Simulation summary

* Ag7CuNi4Sn4 (Pm), -1% biaxial strain in the (010) plane: PBE longest Ag bond length in the first coordination shell 3.131 Å, lattice strain perpendicular to the (010) planes 1.029 %
* GaInSeTe (#160), (0001) biaxial strain, ε = +2.4%: PET-OMat-S+D3(BJ) (machine-learned potential) cell volume per atom 30.4 Å^3/atom
* Mn (#139): MACE-MPA-0 (machine-learned potential) (remark: doubtful) cell volume per atom 11.3 Å^3/atom [measured: Mn (I-43m): volume = 12.21 Å³/atom (298 K, diffraction)]
* PdCo5 (#38), +3% (001) biaxial strain, out-of-plane dimension fixed: PBEsol mean nearest-neighbor separation 2.477 Å, smallest first-neighbour distance of cobalt 2.412 Å, longest Co bond length in the first coordination shell 2.676 Å
* wurtzite GaN, wurtzite starting geometry: PBEsol+D3(BJ) computed band gap 1.91 eV [measured: band gap = 3.51 eV (wurtzite, 2 K)]
* half-Heusler CoTiSb: rev-vdW-DF2 (remark: doubtful) directionally averaged hole effective mass (harmonic mean) 0.774 mₑ [measured: hole mass = 1.9 m_e (half-Heusler C1b, single crystal, heavy holes, ARPES)]
* Li2MnCoP2 (P-4m2): PBE mean density of states in a window of roughly ±0.2 eV centred on EF 0.544 states/eV per atom, isotropic shear modulus μ (Hill approximation) 49.26 GPa, Hill-averaged Young's modulus 122.0 GPa, c11 170.6 GPa, c12 45.66 GPa, c13 41.45 GPa
* GeTiO3 (#148), (0001) biaxial strain, ε = -2%: rev-vdW-DF2 me* 1.49 mₑ